{"formula": "AsSZr", "sg": "P4/nmm", "case": "(101) facet", "xc": "r2SCAN+rVV10", "surface energy σ [J m⁻²]": 0.86}
{"formula": "GeTa", "sg": "Pnma", "case": "(001) facet", "xc": "r2SCAN", "electron work function [eV]": 4.27}
{"formula": "Pd5GaAs", "sg": "P4/mmm", "case": "(111) surface", "xc": "r2SCAN", "surface energy σ [J m⁻²]": 1.45}
{"formula": "Te2Y5", "sg": "C2/c", "xc": "r2SCAN", "enthalpy of formation [eV atom⁻¹]": -0.81}
{"formula": "Ag2CdTh", "sg": "Fm-3m", "xc": "r2SCAN", "net magnetic moment μ [μB/atom]": 0.00}
{"formula": "double perovskite CoNbO6Sr2", "sg": "Fm-3m", "case": "(110) facet, spin-paired calculation", "xc": "r2SCAN", "surface energy σ [J m⁻²]": 1.68}
{"formula": "CaO3Sn2", "sg": "Pnma", "xc": "DD-r2SCANH with spin-orbit coupling", "calculated E_gap [eV]": 2.01}
{"formula": "SrGd2O4", "sg": "Pnma", "experimental value": "volume 15.12 Å³/atom (diffraction)", "xc": "HSE06", "mean atomic volume [Å3/atom]": 15.2}
{"formula": "Ag3Se4Si", "sg": "I-42m", "xc": "r2SCAN+rVV10", "D_calc [g/cm³]": 5.63, "energy above the convex hull of competing phases [meV atom⁻¹]": 54, "crystal binding energy relative to isolated atoms [eV atom⁻¹]": 3.37, "density of states at the Fermi level [per eV per atom]": 0.96}
{"formula": "Ga2NY4", "sg": "I4/mmm", "xc": "r2SCAN+rVV10", "enthalpy of formation [eV atom⁻¹]": -0.96}
{"formula": "Ag8Al7BO16", "sg": "P-3m1", "xc": "HSE06", "calculated E_gap [eV]": 2.61}
{"formula": "Ta3Sn", "sg": "Pm-3n", "case": "(210) surface", "xc": "r2SCAN+rVV10", "electron work function [eV]": 4.41}